In experiments on unstrained CdSnO3 (Pnma), the optical gap is 3.0 eV (at an unstated temperature). With PBE0@PBE, we obtain for CdSnO3 in R32, no. 155 ((11-20) in-plane biaxial strain of +1.5%) a theoretical minimum direct band gap of 2.584 eV.
With PET-OMAD-S (machine-learned potential), we obtain for Ag2BiPS4 in C2/m, no. 12 a formation energy from the elements of -0.11 eV atom⁻¹.
With PET-OMat-S (machine-learned potential), we obtain for a 2D slab of FeCrO4 (in-plane uniaxial ε = +1.5%, ⊥ shortest lattice translation) an energy relative to the unstrained structure of 0.660 meV atom⁻¹ and an in-plane uniaxial stress (+ tensile, − compressive) of 0.230 N/m.
With GLLB-SC, we obtain for MgV2O6 in C2/m, no. 12 (external pressure of 10 GPa) (remark: doubtful) an electron effective mass m* of 2.40 m₀.
Calculations on a sheet of Sn2S3Se with PBEsol (remark: doubtful) yield an electron affinity χ of 5.79 eV.
Calculations on GaAlO3 in Cm (-2% biaxial strain in the (100) plane) with PBE yield a longest O bond length in the first coordination shell of 2.076 angstrom and an out-of-plane strain normal to (100) of 2.292 %.
With PET-MAD-S 1.6 (machine-learned potential), we obtain for Li2AgHF2 in P-3m1, no. 164 (remark: without LO-TO splitting) a highest optical phonon frequency at Γ of 1010 cm^-1.
Calculations on SrGa2 in P6/mmm, no. 191 ([1-100] axis strained uniaxially by -4.5%) with r²SCAN yield a theoretical energy gap of 0.00 eV.
Experimentally, unstrained BaSi2 (orthorhombic) has a band gap of 1.3 eV (polycrystal, resistivity vs temperature). Calculations on BaSi2 in P-3m1, no. 164 (fixed CaSi2 cell) with WC yield a theoretical energy gap of 0.00 eV.
Calculations on Au3Zn in Pm-3m, no. 221 with PBE (remark: without LO-TO splitting) yield a highest optical phonon frequency at Γ of 138 cm^-1.
Calculations on SnPbSTe in R3m, no. 160 with HSE06 yield a theoretical minimum direct band gap of 0.386 eV.
With PET-OMAD-S (machine-learned potential), we obtain for Ag3NbSe4 in Imm2, no. 44 a modulus of rigidity (Hill average) of 8.78 GPa, a Hill Young's modulus EH of 23.04 GPa, a maximum zone-centre phonon frequency ω_max of the modelled cell of 313.9 cm^-1, a relative energy vs. P-43m ordering of 150.1 meV atom⁻¹, a Poisson's ratio νH in the Hill approximation of 0.313 and a longitudinal wave velocity of the polycrystalline aggregate of 2.330 km s⁻¹.